Crystal & Space group & experimental value & Theory & Calculated electronic band gap [eV] \\
\hline
magnesium pyroarsenate & C2 & - & HSE06 & 5.52 \\
Ga2HfO5 & Cmcm & - & r2SCAN & 4.13 \\
NaCaO(OH) & Cmcm & - & HSE06 & 3.82 \\
BaSrCa$_{2}$F$_{8}$ & I4/mmm & - & r2SCAN & 7.17 \\
CuTaO3 & R-3c & band gap 2.23 eV (powder, diffuse reflectance) & HSE06 & 2.11 \\
Mg14SnTe16 & Imm2 & - & HSE06 & 1.40 \\
Na$_{2}$CuP & Cmcm & - & DD-r2SCANH with spin-orbit coupling & 1.40 \\
KV5O8 & C2/m & - & r2SCAN & 0.00 \\
Ca$_{15}$Ag$_{16}$Zn(PO$_{4}$)$_{16}$ & P1 & - & HSE06 & 4.01 \\
MgAlO(BO$_{3}$) & Pmc2$_{1}$ & - & r2SCAN & 4.63 \\
Zr$_{8}$Si$_{2}$C$_{7}$ & P-3m1 & - & r2SCAN & 0.00 \\
B6AsP5 & C2 & - & an optimally tuned hybrid with spin-orbit coupling & 2.02 \\
aluminum tantalate & C2/m & - & HSE06 & 5.75 \\
ordered Cd$_{0.5}$Zn$_{0.5}$Te & I-42d & - & HSE06 & 1.88 \\
Th$_{5}$N$_{6}$F$_{2}$ & R-3m & - & r2SCAN & 2.12 \\
LiLa3Ta2O8F4 & C2/c & - & HSE06 & 6.11 \\